Simulation summary

Calculations on InAlNSb (space group Cm) (under biaxial strain of +2% in the (010) plane) with DFT-LDA yield an average volume per atom of 19.9 Å³/atom.

Calculations on AlCu (space group P4/nmm) with PET-OMat-S (machine-learned potential) (remark: doubtful: it relaxed to a cell whose proportions differ from the given one's by over 8%) yield an average volume per atom of 13.7 Å³/atom. As measured, AlCu (C2/m) has a volume of 14.03 Å³/atom (diffraction).

Calculations on chalcopyrite In0.5Ga0.5P (under biaxial strain of -1.5% in the (001) plane) with PET-OMAD-S (machine-learned potential) yield an average volume per atom of 22.3 Å³/atom.

Calculations on FePd (space group Pm-3m) (at 1.5 GPa) with MEAM (force field) (remark: not the ground state) yield an average volume per atom of 13.0 Å³/atom.

With GGA-PBE, we obtain for GeSi5 (space group I-4m2) (under biaxial strain of -1.5% in the (110) plane) an average volume per atom of 20.5 Å³/atom.

With PBE+D3(BJ), we obtain for NiBrI (space group R3m) (under biaxial strain of -1.5% in the (0001) plane) an average volume per atom of 24.7 Å³/atom.

Calculations on Sn5Pb7Si4 (space group P3m1) with GGA-PBEsol yield an average volume per atom of 33.0 Å³/atom.

With PBE+D3(BJ), we obtain for InAlAsSb (space group P3m1) an average volume per atom of 28.6 Å³/atom.